Calculated properties

DFT (LDA) predicts that B2 FeCo has a net magnetic moment of 2.31 μB/atom. As measured, it has a saturation moment per atom of 2.5 μB (0 K).
DFT-r2SCAN predicts that BeGeN2 in I-42d, #122 (+0.8% biaxial strain in the (001) plane) has a computed smallest direct gap of 3.777 eV. Measurements on unstrained BeGeN2 (Pmc21) find a band gap of 4.9 eV (powder, diffuse reflectance).
DFT-r2SCAN predicts that ordered ReSTe0.5Se0.5 in Imm2, #44 has a volume of 20.3 Å³/atom.
DFT-r2SCAN gives ordered Ag2SnSe1.5S0.5Te in P1, #1 a computed band gap of 0.34 eV.
DFT-PBEsol predicts that Al2TeSe4 in I4/m, #87 (at 1 GPa) has a lowest optical phonon at the zone centre (negative if imaginary) of 94.73 cm⁻¹, a mean lattice thermal conductivity at 300 K of 4.602 W/(m K), a lattice thermal conductivity across the c axis at 300 K of 4.044 W/(m K), a lattice thermal conductivity along the c axis at 300 K of 5.718 W/(m K) and a mean lattice thermal conductivity at 300 K with a single isotope of each element of 4.731 W/(m K).
DFT-HSE06 gives Rh2CuZn3 in Cmmm a computed band gap of 0.00 eV.
DFT-PBEsol predicts that In4N2PSb in P3m1 (-1% biaxial strain in the (0001) plane) has a volume of 21.5 Å³/atom.
DFT-PBEsol predicts that ordered W0.375Mo0.625 in C2, #5 (on the lattice of Ta3Mo5) has an electron-phonon coupling constant λ of 0.374 and an electrons' mean free path at 300 K of 12.89 nm.
DFT-r2SCAN predicts that CaAg4P2 in Cmmm has a lattice constant a of 4.137 Å, a lattice constant b of 15.08 Å, a lattice constant c of 4.122 Å, a density of 6.887 g/cm³, a mean distance to the nearest neighbour of 2.581 Å and a shortest distance from Ag to its first shell of neighbours of 2.615 Å.
r2SCAN+D4 gives ordered Mg0.2Zn0.8 in I4/m, #87 a volume of 15.2 Å³/atom.
DFT-HSE06 predicts that Cu4PtLa in P-6m2, #187 has a computed band gap of 0.00 eV.
DFT-r2SCAN predicts that Cd2OS in P3m1, #156 (at 1 GPa) has a lattice constant a of 3.841 Å, a lattice constant c of 6.332 Å, a density of 5.602 g/cm³ and a mean distance to the nearest neighbour of 2.276 Å.
PBEsol+DMFT gives Al3NiCoRu in P3m1, #156 a largest lasting moment of a d shell in the paramagnet of 0.202 μB, a largest instantaneous moment of a d shell of 1.341 μB and a mass enhancement of the quasiparticles of 1.316.
DFT-HSE06 predicts that ordered InP0.5As0.25Sb0.25 in P3m1, #156 (at 1 GPa) has a computed band gap of 0.00 eV.
DFT-PBEsol predicts that Ta2NbWMo2 in Cmmm has a density of states within about 0.2 eV of the Fermi level of 0.630 states/eV per atom, a shear modulus (Hill average) of 87.71 GPa, a Young's modulus (Hill average) of 235.3 GPa, a Drude plasma energy (mean over directions) of 7.854 eV, a resistivity times mean free path, ρλ (mean over directions) of 7.017 10⁻¹⁶ Ω m² and a Poisson's ratio (Hill average) of 0.342.
DFT-r2SCAN predicts that Si5C in P3m1, #156 (-0.8% biaxial strain in the (0001) plane) has a density of states within about 0.2 eV of the Fermi level of 0.084 states/eV per atom, an energy relative to the unstrained cell of 1.516 meV/atom and a mean in-plane stress, positive in tension of -1.721 GPa.